DFT results

Cu2ZrAs2 (P-3m1) by SOGGA11 => lowest q = 0 optical phonon frequency ν_opt (minus sign if imaginary) 89.09 1/cm
LiCsH2 (R3m, No. 160) by DFT-PBEsol (remark: without LO-TO splitting) => highest-frequency Γ mode without LO–TO splitting 833 1/cm
AlGaAg2Sr (Imm2, No. 44) by PET-OMAD-S (machine-learned potential) (remark: doubtful: it relaxed to a cell whose proportions differ from the given one's by over 8%; without LO-TO splitting) => highest-frequency Γ mode without LO–TO splitting 224 1/cm
2H-SiGe by DFT-HSE06 => calculated energy band gap 0.97 eV [experiment: Si0.5Ge0.5 (alloy, amorphous): optical gap 1.45 eV (film, hydrogenated a-Si,Ge:H, about 50 at.% Ge, glow discharge, Tauc plot)]
I4BrF3 (Imm2, No. 44) by PBEsol+D3 => volume 26.1 Å3/atom
MgCdSSe (P3m1, No. 156) by DFT-r2SCAN => calculated minimum direct band gap 1.786 eV
Zn4Be2S2TeSe3 (C2, No. 5) by DFT (LDA) => calculated energy band gap 1.55 eV
SrCaSeTe (R3m, No. 160) by DFT-PBEsol => lowest q = 0 optical phonon frequency ν_opt (minus sign if imaginary) 98.77 1/cm, orientationally averaged electronic relative permittivity ε_r,∞ 6.189, polarization-averaged long-wavelength refractive index 2.488, birefringence (n_e − n_o) -0.009
SnCd2GeAs4 (I-42m, No. 121) by MS1 => ΔH_f -0.07 eV/atom
AlAgSiTe4 (I-4, No. 82) by DFT-PBEsol (remark: without LO-TO splitting) => highest-frequency Γ mode without LO–TO splitting 358 1/cm
YKS2 (P-3m1, No. 164), in the KBiS2 lattice by mBJ => calculated minimum direct band gap 4.127 eV
Sr2Pt3Cu (R-3m) by DFT-HSE06 => calculated energy band gap 0.00 eV
Al3Ag2Sc (P6/mmm, No. 191), in the ScCu2Al3 lattice by DFT-HSE06 (remark: without LO-TO splitting) => highest-frequency Γ mode without LO–TO splitting 532 1/cm
CsRbCdZnF6 (F-43m) by DFT (LDA) => electron effective mass 0.40 m0
SnInZnMg (P3m1, No. 156) by DFT (LDA) => mean density of states in a window of roughly ±0.2 eV centred on E_F 0.411 states/eV per atom, mean carrier speed at the Fermi energy 8.676 10⁵ m/s
AlRhMoNb (P4mm, No. 99) by HISS+SOC => mean density of states in a window of roughly ±0.2 eV centred on E_F 0.582 states/eV per atom, mean carrier speed at the Fermi energy 3.622 10⁵ m/s
1T-tantalum(IV) sulfide, uniaxial strain ε = +1.2% along [11-20] by optB88-vdW (remark: without LO-TO splitting) => highest-frequency Γ mode without LO–TO splitting 365 1/cm [experiment: unstrained TaS2 (2H, P63/mmc): highest zone-centre phonon 404 cm⁻¹ (single crystal, 300 K, Raman spectroscopy)]
Ge6SiC (P3m1), +1.5% biaxial strain in the (0001) plane, other dimensions held by DFT (LDA) => calculated energy band gap 0.00 eV
Ga2AlP2As (P3m1) by DFT-r2SCAN => volume 21.1 Å3/atom
Ti2ZnNi3Al2 (P-4m2) by DFT (LDA) => mean density of states in a window of roughly ±0.2 eV centred on E_F 0.549 states/eV per atom
GdKTe2 (R-3m, No. 166) by DFT-r2SCAN => lowest q = 0 optical phonon frequency ν_opt (minus sign if imaginary) 87.70 1/cm
MgCu4Sn (F-43m), -1% biaxial strain in the (001) plane by r²SCAN+rVV10 => mean density of states in a window of roughly ±0.2 eV centred on E_F 0.141 states/eV per atom, strain-induced change in total energy 2.020 meV per atom, average of the two in-plane principal stresses (tension taken as positive) -2.338 GPa
ZnCuSr2 (R3m, No. 160) by DFT-HSE06 (remark: without LO-TO splitting) => highest-frequency Γ mode without LO–TO splitting 156 1/cm
ZrNaRb2OF5 (I4mm, No. 107) by AM05 => ΔH_f -3.18 eV/atom